Mn2 Rh3 Sb1 [P-3m1], (0001) in-plane biaxial strain of +3% / DFT-PBEsol / mean atomic volume: 15.2 Å^3/atom
Cr1 Li2 O4 Sr1 [I-42m] / SevenNet-l3i5 (machine-learned potential) / mean atomic volume: 12.2 Å^3/atom
Ga4 N3 P1 [R3m], at 8 GPa / DFT-PBEsol / mean atomic volume: 12.6 Å^3/atom
C26H16O2 [P2_1/c], at 0.5 GPa / rVV10 / mean atomic volume: 9.2 Å^3/atom; vs lab value: C26H16O2 (P21/c) at ambient pressure: volume = 10.26 Å³/atom (296 K, diffraction)
CrAu3 [Pm-3m], +1% biaxial strain in the (001) plane / DFT-PBEsol / mean atomic volume: 16.6 Å^3/atom
C2 Cu1 Ge1 Mo4 [P-6m2] / DFT-PBEsol / mean atomic volume: 12.8 Å^3/atom
dysprosium disilicate [C2/m] / DFT-r2SCAN / mean atomic volume: 13.1 Å^3/atom; vs lab value: Dy2Si2O7 (P-1): volume = 12.03 Å³/atom (293 K, diffraction)
Al5 Co2 Ni2 Ru1 [P4mm], -1.5% [001] uniaxial strain / SevenNet-l3i5 (machine-learned potential) / mean atomic volume: 12.2 Å^3/atom
Br2 Cl2 Cu1 In1 Tl1 [Cmmm] / PET-MAD-S 1.6 (machine-learned potential) / mean atomic volume: 26.5 Å^3/atom
Ag2 Mg1 S2 Se2 Si1 [C2] / DFT-HSE06 / mean atomic volume: 23.4 Å^3/atom
fergusonite gadolinium niobate / DFT-PBEsol / mean atomic volume: 12.4 Å^3/atom
Hg1 Pb1 Se2 [Amm2], at 1 GPa / DFT (LDA) / mean atomic volume: 23.8 Å^3/atom
As1 Ca1 Cd2 Sb1 [P3m1] / DFT-PBEsol / mean atomic volume: 25.7 Å^3/atom
Cd1 Cu2 S2 Se2 Si1 [C2] / DFT-r2SCAN / mean atomic volume: 20.7 Å^3/atom
MnPt2Co3 [C2/m], +0.75% uniaxial strain along [010] / DFT-PBEsol / mean atomic volume: 12.4 Å^3/atom
Mg3HgZnS5 [R3m], +1% biaxial strain in the (11-20) plane / SevenNet-l3i5 (machine-learned potential) / mean atomic volume: 23.5 Å^3/atom